Simulation summary

SevenNet-0 (machine-learned potential) gives Pt2MnGa (space group Fm-3m) (remark: doubtful: the cell is unstable against strain in DFT) a second-order elastic constant C11 of 136.9 GPa, a second-order elastic constant C12 of 194.9 GPa and a second-order elastic constant C44 of -47.70 GPa.
PET-MAD-S 1.6+D3(BJ) (machine-learned potential) gives tellurium-I a volume per atom of 34.9 Å³/atom. In the lab, Te (P3121) shows a volume of 33.77 Å³/atom (diffraction).